* Y6Co2Zn in Immm, Fe substituting for Co (9-fold site), 1 in 8: DFT-r2SCAN (remark: doubtful) density of states within about 0.4 eV of the Fermi level 0.908 states/eV per atom, spin polarisation near the Fermi level -7.82 %, net spin moment of the cell 2.781 μB, largest spin moment on one atom 2.385 μB
* VW2GeSi5 in Fmm2, #42: DFT-r2SCAN density of states within about 0.2 eV of the Fermi level 0.308 states/eV per atom
* HfZrTiPd4As4 in P1, #1, neutral As vacancy (next to 4 Pd, 2 Ti and 2 Zr), 33-atom cell, from the pure elements: DFT-HSE06 (remark: doubtful: it includes the strain energy of another functional's geometry) formation energy 3.4 eV
* Fr4OCl2 in I4/mmm, #139, P replacing O, 1 in 5: DFT-r2SCAN lattice constant a 6.050 Å, lattice constant c 18.16 Å, mean distance from the doped site to its 6 nearest neighbours 3.369 Å, change in volume per atom 7.971 %
* InAl4N5 in I4/m, #87: DFT (LDA) calculated band gap 3.4 eV; vs lab value: Al0.8In0.2N (alloy, P63mc): band gap 4.44 eV (film, in the basal plane, 300 K, spectroscopic ellipsometry)
* Ga2Al5PAs6 in Cm, #8, neutral P on the Ga site (next to 4 As), 28-atom cell, from the pure elements: DFT-r2SCAN formation energy 2.8 eV
* CdHg2ZnS4 in R3m, #160, Ga replacing Zn, 1 in 4: PET-MAD-S 1.6 (machine-learned potential) substitution energy 0.4 eV
* Zr3TaSi2 in Fmm2, #42, Nb replacing Ta, 1 in 6: DFT-HSE06 density of states within about 0.4 eV of the Fermi level 0.350 states/eV per atom
* theta-Al2O3 in C2/m, Re substituting for Al (4-fold site), 1 in 12: WC net spin moment of the cell 2 μB, largest spin moment on one atom 1.483 μB
* hafnium disilicide (HfSi2) in C2/c, #15, Ag replacing Hf, 1 in 10: MS-PBEl (remark: doubtful: it includes the strain energy of another functional's geometry) substitution energy 3.8 eV
* CoNiCuAl in F-43m, #216, (110)-oriented surface, 6.0 Å film: DFT-r2SCAN density of states within about 0.2 eV of the Fermi level 0.485 states/eV per atom, spin polarisation near the Fermi level -15.78 %, largest spin moment on one atom 1.584 μB
* Pd6AuSn12 in R-3, #148: DFT (LDA) (remark: doubtful) density of states within about 0.4 eV of the Fermi level 0.482 states/eV per atom
* Sr4Pd3AuZn4 in Pm, #6: DFT-PBEsol volume 22 Å³ per atom
* Fe3SnGe in R-3m, (10-11) surface, 4.2 Å film: DFT-r2SCAN magnetic moment 1.6 μB per atom
* Ta6Nb in R-3: SevenNet-0 (machine-learned potential) (remark: without LO-TO splitting) highest zone-center phonon 129 cm⁻¹
* Mn2TiS4 in C2/m: DFT-PBEsol density of states within about 0.2 eV of the Fermi level 0.656 states/eV per atom, spin polarisation near the Fermi level -10.03 %, shear modulus (Hill average) 60.79 GPa, Young's modulus (Hill average) 146.2 GPa, largest spin moment on one atom 2.405 μB, Poisson's ratio (Hill average) 0.203